First-principles data

BaTaRhO₆ (No. 149), (11-20)-oriented surface, 7.9 Å thick / HISS / magnetic moment 0.07 μ_B/atom
HoNiBi (No. 216), (110)-oriented surface, 4.5 Å thick / DFT-PBEsol / magnetic moment 1.27 μ_B/atom
SrCuCo2F8 (Cmmm) / LDA (VWN) / magnetic moment 0.52 μ_B/atom
Hf₅VRu₄ (No. 123), (110)-oriented surface, 9.1 Å thick / DFT-r2SCAN (remark: doubtful) / magnetic moment 0.04 μ_B/atom
HfCrFeAl (No. 216) / mBEEF (remark: doubtful) / magnetic moment 0.75 μ_B/atom
U₂Pd₂Sn (No. 127) / DFT-r2SCAN / magnetic moment 1.01 μ_B/atom
FeCoPt₂Ni₃ (No. 10) / v2-sregTM / magnetic moment 1.04 μ_B/atom
Ni₄Cu₅ (No. 139), (100)-oriented surface, 11.2 Å thick / DFT-r2SCAN / magnetic moment 0.23 μ_B/atom
Ti₃RuZn₂, (101)-oriented slab, slab thickness ca. 9 Å, Miller indices {310} in the underlying cubic lattice, Zr substitution at the outermost Ti positions / WC / magnetic moment 0.08 μ_B/atom
Fe₂PdNi₂ (No. 127) / DFT-r2SCAN / magnetic moment 1.59 μ_B/atom
Tl₂ReCl₆ (No. 225), (111)-oriented surface, 22.5 Å thick / BLYP (remark: not the ground state) / magnetic moment 0.33 μ_B/atom
Co₃Zn (No. 123), (110)-oriented surface, 3.6 Å thick / PBEsol+SOC / magnetic moment 1.25 μ_B/atom
Fe4Ir, (110) film, about 9 Å thick ({310} on the underlying cubic axes), with Mo for the outermost Fe / DFT-r2SCAN / magnetic moment 1.72 μ_B/atom
cubic Laves phase EuPt₂ / mBEEF / magnetic moment 2.36 μ_B/atom [measured: net moment = 2.33 μB/atom (by magnetisation measurements, on a single crystal)]
Ti₂CrCo (No. 225), (110)-oriented surface, 4.2 Å thick / DFT-PBEsol / magnetic moment 0.60 μ_B/atom
Nb₅CrMn₄ (No. 123), (110)-oriented surface, 8.6 Å thick / HSE12 / magnetic moment 0.71 μ_B/atom